DFT results

compound, space group, system, theory, remark, result, experimental value
HfSrBr2, "P-3m1, #164", -, PET-MAD-S 1.6 (machine-learned potential), -, lowest optical phonon at the zone centre (negative if imaginary) 50.16 cm⁻¹, -
Sb2O5, "P21/c, #14", at 2.5 GPa, HSE06@PBE, -, calculated band gap 2.01 eV, Sb2O5 (phase not stated): band gap = 3.0 eV (anodic passive film on the metal)
Sn2GeS6, -, atomically thin sheet, hybrid DFT (HSE06), -, calculated band gap 2.09 eV, -
NiTi, "P4/nmm, #129", at 7.5 GPa, DFT (PBEsol), -, density of states within about 0.2 eV of the Fermi level 1.107 states/eV per atom; mean Fermi velocity 2.396 10⁵ m/s; enthalpy relative to the P-6m2 structure -212.1 meV/atom, -
VBiO4, "Cmmm, #65", -, DFT (PBEsol), -, density 7.071 g/cm³; mean distance to the nearest neighbour 1.942 Å; lattice constant a 6.979 Å; lattice constant b 7.037 Å; lattice constant c 3.098 Å; mean distance from the Bi site to its 6 nearest neighbours 2.292 Å, "VBiO4 (pucherite, Pbcn): density = 6.69 g/cm³"
HgCl, I4/mmm, +1% biaxial strain in the (100) plane, SevenNet-0+D3(BJ) (machine-learned potential), -, "energy relative to the unstrained cell 0.397 meV/atom; mean in-plane stress, positive in tension 0.236 GPa", -
Ag8LuNaSb4, "C2/m, #12", -, PET-OMAD-S (machine-learned potential), -, lowest optical phonon at the zone centre (negative if imaginary) 25.80 cm⁻¹, -
CdZnSe2, "P3m1, #156", "(0001) plane strained biaxially by +3.6%, remaining dimensions unchanged", hybrid DFT (HSE06), -, calculated band gap 1.55 eV, "unstrained CdZnSe2 (alloy, F-43m): band gap = 2.1 eV (experimental value quoted from Adachi's 2009 compilation)"
AlGaO3, "R3c, #161", under biaxial strain of -1.5% in the (0001) plane, DFT (LDA), -, calculated band gap 4.08 eV, "AlGaO3 (alloy, R-3c): band gap = 6.45 eV (film, XPS energy-loss onset)"
AlBN2, "P3m1, #156", uniaxially strained by +1.2% along [0001], DFT (PBEsol), -, lowest optical phonon at the zone centre (negative if imaginary) 301.4 cm⁻¹; mean electronic relative permittivity 4.981; long-wavelength refractive index (mean over directions) 2.232; birefringence (extraordinary less ordinary index) 0.027, -
TiZrO4, "Cm, #8", -, DFT (PBEsol), -, shortest distance from Ti to its first shell of neighbours 1.774 Å; longest distance from Ti to its first shell of neighbours 2.188 Å, -
Zr3TiO8, Pm-3m, -, DFT (PBEsol), -, density 5.973 g/cm³; mean distance to the nearest neighbour 2.138 Å; lattice constant a 5.000 Å; mean distance from the Ti site to its 8 nearest neighbours 2.125 Å, -
InSc3N4, "R-3m, #166", -, DFT (LDA), -, volume 11.3 Å³/atom, -
In3GaO6, R3, -, HSE06@PBE, -, calculated band gap 2.97 eV, -
PbSrZrSnO6, F-43m, -, DFT (PBEsol), doubtful, hole mass (harmonic mean over directions) 1.418 m_e, -
InB5N6, "Cm, #8", -, PET-MAD-S 1.6 (machine-learned potential), -, formation energy -0.83 eV/atom, -
MnNaK3Cl6, "R-3c, #167", ferromagnetic order, PBE+U, -, net magnetic moment 0.45 μB/atom, -
Al2PSb, "P4/mmm, #123", at 6 GPa, r2SCAN+D3(BJ), -, calculated band gap 0.00 eV, -
Zn3Cd3STe5, "P3m1, #156", -, PBEsol+D3(BJ), -, mean electron effective mass 0.10 m_e, -
SnZrCa2O6, "Fm-3m, #225", -, MACE-MPA-0 (machine-learned potential), without LO-TO splitting, highest zone-center phonon frequency 824 cm-1, -
VHf2N3, "I4/mmm, #139", same cell size and shape as Hf2ZrN3, DFT (PBEsol), doubtful, density of states within about 0.2 eV of the Fermi level 0.495 states/eV per atom, -
ZrSSe, "C2/m, #12", same cell size and shape as SnSSe, PBE+D3(BJ), -, calculated smallest direct gap 0.602 eV, -
NiMnF4, "Cmmm, #65", -, DFT (PBEsol), not the ground state, net magnetic moment 1.16 μB/atom, -
Bi2Te3, -, atomically thin sheet, HSE06+D3(BJ), -, calculated smallest direct gap 1.704 eV, -
SnGaScMgN4, "Pm, #6", under biaxial strain of +2.4% in the (100) plane, PET-OMAD-S (machine-learned potential), -, volume 13.6 Å³/atom, -
RuZrSr2O6, "P4/mmm, #123", uniaxially strained by -1% along [001], DFT (PBEsol), -, mean transverse strain 0.242 %, -
Hf2PbBaO6, "Pmm2, #25", -, DFT (PBE), -, formation energy -2.99 eV/atom, -
In2AlGa3N6, "P31m, #157", -, SevenNet-l3i5 (machine-learned potential), -, formation energy -0.44 eV/atom, -
kyanite (Al2SiO5), -, uniaxially strained by +2% along [001], DFT (PBE), -, "hole mass (harmonic mean over directions) 2.474 m_e; energy relative to the unstrained cell 3.126 meV/atom; uniaxial stress, positive in tension 5.509 GPa", -
CuZnO2, P3m1, -, MACE-MPA-0 (machine-learned potential), -, elastic constant C44 20.02 GPa; Poisson's ratio (Hill average) 0.409; longitudinal speed of sound in a polycrystal 5.360 km/s; transverse speed of sound in a polycrystal 2.102 km/s; elastic Debye temperature 309.3 K, -
Sn6FeRu2Sr, "Cmcm, #63", -, DFT (PBE), -, lattice constant a 8.131 Å; lattice constant b 25.98 Å; lattice constant c 4.379 Å, -
SnSeTe, -, atomically thin sheet, DFT (LDA), -, work function 5.32 eV, -